In the lab, LiAg (Pm-3m) shows a volume of 15.90 Å³/atom (diffraction). PET-OMAD-S (machine-learned potential) gives CsCl-type LiAg (Pm-3m) a volume per atom of 15.0 Å^3/atom.
Measurements on Hf (P63/mmc) find a volume of 22.35 Å³/atom (diffraction). PET-OMat-S (machine-learned potential) gives alpha-Hf a volume per atom of 22.4 Å^3/atom.
DFT (PBEsol) predicts that WNbMo<sub>2</sub> (Fm-3m) has a volume per atom of 15.9 Å^3/atom.
Measurements on unstrained Sn (Fd-3m) find a volume of 34.19 Å³/atom (diffraction). DFT (PBEsol) gives α-Sn (Fd-3m) (-2% uniaxial strain along [111]) a volume per atom of 34.6 Å^3/atom.
Measurements on InN (P63mc) find a volume of 15.39 Å³/atom (diffraction). PBE+D4 gives wurtzite InN (P6<sub>3</sub>mc) a volume per atom of 15.7 Å^3/atom.
When unstrained AlAs (F-43m) is measured, the volume is 22.67 Å³/atom (diffraction). PBE+D3 gives zinc-blende AlAs (F-43m) (+0.5% uniaxial strain along [001]) (remark: doubtful) a volume per atom of 23.0 Å^3/atom.
WC gives ordered Ta<sub>0.5</sub>Nb<sub>0.5</sub>C (P4/mmm) a volume per atom of 11.0 Å^3/atom.
In experiments on Sb (R-3m), the volume is 30.20 Å³/atom (diffraction). r2SCAN+D3(BJ) predicts that rhombohedral Sb has a volume per atom of 30.5 Å^3/atom.
DFT (PBEsol) gives GaAlP2 (P-4m2) a volume per atom of 20.3 Å^3/atom.
Measurements on unstrained CaCN2 (R-3m) find a volume of 14.54 Å³/atom (diffraction). PET-OMat-S (machine-learned potential) predicts that CaCN2 (R-3m) (+3% uniaxial strain along [0001]) has a volume per atom of 15.0 Å^3/atom.
In the lab, IrO2 (P42/mnm) shows a volume of 10.68 Å³/atom (diffraction). DFT (PBEsol) gives IrO<sub>2</sub> (P4<sub>2</sub>/mnm) a volume per atom of 10.5 Å^3/atom.
DFT-LDA gives HfNbN<sub>2</sub> (P-6m2) a volume per atom of 10.7 Å^3/atom.
Experiment gives unstrained Mg2Sn (Fm-3m) a volume of 25.73 Å³/atom (diffraction). PET-OMat-S (machine-learned potential) predicts that antifluorite Mg2Sn (Fm-3m) (-1% biaxial strain in the (001) plane) has a volume per atom of 26.0 Å^3/atom.
DFT-LDA predicts that ZrSiC2 (R3m) has a volume per atom of 12.9 Å^3/atom.
In the lab, BP (F-43m) at ambient pressure shows a volume of 11.77 Å³/atom (diffraction). PET-MAD-S 1.6 (machine-learned potential) predicts that zinc-blende BP (F-43m) (at 10 GPa) has a volume per atom of 11.1 Å^3/atom.
Measurements on Al (Fm-3m) find a volume of 16.60 Å³/atom (diffraction). DFT (PBEsol) predicts that fcc Al has a volume per atom of 16.2 Å^3/atom.
Measurements on CaCO3 (R-3c) find a volume of 12.20 Å³/atom (diffraction). PBE+D3 predicts that calcite (CaCO<sub>3</sub>) has a volume per atom of 12.5 Å^3/atom.
Measurements on TiNi2Sn (Fm-3m) find a volume of 14.11 Å³/atom (diffraction). DFT-LDA gives Heusler TiNi<sub>2</sub>Sn a volume per atom of 13.3 Å^3/atom.
DFT-LDA predicts that CSi<sub>3</sub> (R3m) has a volume per atom of 14.1 Å^3/atom.
TPSS predicts that Mg<sub>2</sub>AgAu (P4/mmm) has a volume per atom of 17.9 Å^3/atom.
SCAN predicts that zinc-blende BeTe (+2.4% biaxial strain in the (110) plane) has a volume per atom of 23.3 Å^3/atom.
DFT (PBEsol) predicts that scheelite SrWO4 (I41/a) has a volume per atom of 14.5 Å^3/atom.
DFT (PBEsol) predicts that ordered Cd<sub>0.5</sub>Zn<sub>0.5</sub> (Fd-3m) has a volume per atom of 18.2 Å^3/atom.
r2SCAN meta-GGA predicts that Hf2InC MAX phase (P63/mmc) has a volume per atom of 17.6 Å^3/atom.
In the lab, PdTe (P63/mmc) shows a volume of 21.17 Å³/atom (diffraction). DFT-LDA gives NiAs-type PdTe a volume per atom of 20.4 Å^3/atom.
DFT (PBE) gives TiMoN<sub>2</sub> (P-6m2) a volume per atom of 9.8 Å^3/atom.
PET-OMAD-S (machine-learned potential) predicts that SrCaW2O8 (I-4) has a volume per atom of 13.6 Å^3/atom.
DFT (PBE) gives tetragonal BaNi<sub>2</sub>As<sub>2</sub> a volume per atom of 20.7 Å^3/atom.
Measurements on PbTe (Fm-3m) find a volume of 33.73 Å³/atom (diffraction). DFT-LDA predicts that B1 PbTe has a volume per atom of 32.9 Å^3/atom.
When AlCu (C2/m) is measured, the volume is 14.03 Å³/atom (diffraction). DFT (PBEsol) predicts that AlCu (P4/mmm) has a volume per atom of 13.0 Å^3/atom.
When TlInSe2 (I4/mcm) is measured, the volume is 27.90 Å³/atom (diffraction). DFT-LDA gives tetragonal TlInSe<sub>2</sub> a volume per atom of 25.9 Å^3/atom.
Experimentally, BaSe (Fm-3m) has a volume of 35.94 Å³/atom (diffraction). DFT (PBEsol) predicts that rock-salt BaSe has a volume per atom of 35.1 Å^3/atom.